compound  space group  case  functional  result  measured
In3GaP4  Pmm2  -  HSE06@PBE  computed direct gap E_g,dir 1.564 eV  In0.75Ga0.25P (P63mc): band gap = 1.6 eV (nanostructure, 10 K, photoluminescence assigned to band-to-band emission)
CuPt-ordered In0.5Ga0.5P  R3m, No. 160  +0.75% biaxial strain in the (0001) plane  GGA-PBEsol  computed direct gap E_g,dir 0.420 eV  unstrained In0.5Ga0.5P (CuPt-ordered, R3m): band gap = 1.85 eV (298 K, ordered alloy, smallest gap observed)
beta-NaFeO2-type MgSiN2  -  +2% biaxial strain in the (010) plane  GGA-PBEsol  cell volume per atom 11 A^3/atom  -
ordered In0.2Ga0.8As  Imm2, No. 44  -  SevenNet-l3i5 (machine-learned potential)  cell volume per atom 25 A^3/atom  -
ordered Cd0.5Zn0.5S0.5Se0.5  P3m1, No. 156  +0.5% biaxial strain in the (0001) plane  DFT-LDA  computed E_gap 1.1 eV  Cd0.5Zn0.5S0.5Se0.5 (wurtzite, P63mc): band gap = 2.45 eV (film, 300 K, optical transmission)
stannite-type Cu2HgSiTe4  -  +1.5% uniaxial strain along [110]  r²SCAN  average transverse strain -0.450 %  -
YTiO3  P6_3/mmc, No. 194  -  SevenNet-l3i5 (machine-learned potential)  ΔE (vs. R-3c phase) -43.33 meV atom⁻¹  -
ordered Sn0.5Si0.5O2  P2_1, No. 4  -  HSE06@PBE  computed E_gap 4.8 eV  -
Pb4SeTe3  R-3m  -1.2% biaxial strain in the (0001) plane  CHGNet 0.3.0 (machine-learned potential)  energy relative to the unstrained structure 0.539 meV atom⁻¹; average in-plane normal stress (+ tensile, − compressive) -0.216 GPa  -
TiSn2S5Se  P3m1  -  PBE+D3(BJ)  formation energy from the elements -0.8 eV atom⁻¹  -
Na6Co2O5  P4_2/mnm, No. 136  -  r²SCAN  net spin moment 0.0 μB per atom  -
RuCoNi2  Cc, No. 9  -2.4% uniaxial strain along [100]  GGA-PBE  cell volume per atom 12 A^3/atom  -
NaZnBO3  C2/c  -  r²SCAN  mean bond length between the Zn site and its 6 nearest neighbours 2.109 Å  -
In2GaAlN4  Pc  +0.8% biaxial strain in the (001) plane  GGA-PBEsol  computed direct gap E_g,dir 0.788 eV  -
Zr2VN3  C2/m, No. 12  +1% biaxial strain in the (001) plane  GGA-PBEsol  net spin moment 0.0 μB per atom  -
Pb2AlTaO6  P4/mmm, No. 123  -  SCAN  computed direct gap E_g,dir 1.785 eV  -